When YPo (Fm-3m) is measured, the volume is 30.53 Å³/atom (diffraction). With PET-MAD-S 1.6 (machine-learned potential), we obtain for YPo (space group Fm-3m, no. 225) an average volume per atom of 31.7 Å³/atom.

Calculations on a 2D form of CaC12 (space group P6/mmm, no. 191) (3 layers thick) with rev-vdW-DF2 yield a vacuum work function of 3.78 eV.

With r²SCAN-L, we obtain for Pt_i (q = 0) in RhPt2Zn4 (space group I4/mmm, no. 139) (28-atom simulation cell) a density of states within about 0.4 eV of the Fermi energy of 0.271 states/eV per atom.

Calculations on the RbMgCrF6 (11-20) surface (space group P312, no. 149) (10.5 Å thick film) with PBEsol+U yield a largest local magnetic moment (spin contribution) of 2.816 μB.